Crystal  Symmetry  Case  Method  Remark  Calculated E_g^dir [eV]  measured
ordered Hf₀.₅Zr₀.₅O₂  P4̄m2, tetragonal  under biaxial strain of +1.5% in the (001) plane, other dimensions fixed  PBE  -  4.143  -
Pb₂SnS₂Se  Imm2, orthorhombic  +3% biaxial strain parallel to (001)  r2SCAN  doubtful: the gap is so narrow that the bands may be crossed or inverted  0.317  -
ZrO₂ (zirconia)  Pbcn, orthorhombic  -  r2SCAN  -  4.915  ZrO2 (monoclinic, P21/c): smallest direct gap 5.3 eV (electron energy loss spectroscopy)
SbTaC2  R3m  on the lattice of SbVC2  PBE+D3(BJ)  -  0.917  -
bismuth aluminum oxide (BiAlO₃)  R3m, rhombohedral  under 2.5 GPa  RPBE  -  2.988  -
h-boron nitride  -  initially P63/mmc  non-SCC DFTB+LJ (tight binding)  -  3.401  BN (hexagonal layered, P63/mmc): smallest direct gap 6.36 eV (film, 300 K, photocurrent excitation spectroscopy)
Al4PAs3  Pmm2  +3% biaxial strain in the (001) plane, other dimensions held  LDA (VWN)  -  1.274  -
Na₂LiClBr₂  P3m1, trigonal  -1% biaxial strain parallel to (0001)  PBEsol  -  4.081  -
GeBi₄Te₇  P3̄m1, trigonal  -3% biaxial strain parallel to (0001)  HSE03  -  0.859  unstrained GeBi4Te7 (P-3m1): band gap 0.22 eV (0 K, intrinsic conductivity against temperature)
SrSe (strontium selenide)  Fm3̄m, cubic  fixed SrS cell  PBE0@PBE  -  4.259  unstrained SrSe (NaCl structure, Fm-3m): smallest direct gap 4.47 eV (2 K, at X)
Te₃MoO₁₂  P4/m, tetragonal  -  HSE06  -  2.371  -
Li₂Si₂O₅ (lithium disilicate)  Ccc2, orthorhombic  +2% biaxial strain parallel to (001)  HSE06@PBE  -  7.095  -
rubidium platinum palladium fluoride (Rb₄PtPdF₁₂)  R3̄m, rhombohedral  -  SCAN  -  2.176  -
W₂SSe₂Te  P3m1, trigonal  -  GW (G0W0 from PBE)  -  1.218  -
CaB₁₂Si  P4/mmm, tetragonal  fixed BaB₁₂Si cell  PBEsol  -  0.205  -
Ga₅AlP₅As  Cm, monoclinic  +1% biaxial strain parallel to (001)  HSE06@PBE  -  1.673  -
SrCaSn2O6  P4/mmm  -  PBE0@PBE  -  5.030  -
ordered SnS₀.₇₅Se₀.₂₅  -  2D sheet  PBEsol  -  0.940  -
W₂TeO₉  Cmmm, orthorhombic  under 5 GPa  HSE06@PBE  -  3.105  -
MgBiSbSe₄  C2/m, monoclinic  -  PBE  -  1.101  -
TiSi₂C₃  I4̄m2, tetragonal  -1% biaxial strain parallel to (001)  HSEsol  -  1.625  -
MgGeN₂ (magnesium germanium nitride)  P3m1, trigonal  -  revTPSS  -  0.189  MgGeN2 (Pna21): band gap 4.28 eV (film, optical transmittance)
tin magnesium oxide (SnMgO₂)  P2₁/m, monoclinic  -  PBEsol0  doubtful  3.786  -
KSe (dipotassium diselenide)  P6̄2m, hexagonal  fixed KTe cell  HSE06@PBE  -  2.167  -
Sc2BN3  P-3m1  -  HSEsol  -  2.751  -
ordered Mg₀.₅Cd₀.₅F₂  Cmmm, orthorhombic  -  GW (G0W0 from PBE)  -  7.847  -
ordered Sn₀.₁₂₅Si₀.₈₇₅  Cm, monoclinic  -  LDA  doubtful: the gap is so narrow that the bands may be crossed or inverted  0.271  -
ScAsSe2Te  -  sheet  HSE06  -  1.710  -
Mg₂SiO₄ (magnesium orthosilicate)  Fd3̄m, cubic  +2% [001] uniaxial strain, lateral dimensions fixed  HSE06@PBE  -  6.698  unstrained Mg2SiO4 (forsterite, Pnma): band gap 8.7 eV (300 K, normal-incidence specular reflectance)
tetragonal BaTiO3  P4mm  +2.4% biaxial strain in the (100) plane, other dimensions held  r²SCAN+D3(BJ)  -  2.700  unstrained BaTiO3 (P4mm): smallest direct gap 3.05 eV (298 K, optical absorption)
GeSb₂Te₄ (GST124)  -  2D sheet  HSE06@PBE  -  0.899  -
CO₂ (carbon dioxide)  P4₂/mnm, tetragonal  -  HSE03  -  2.165  -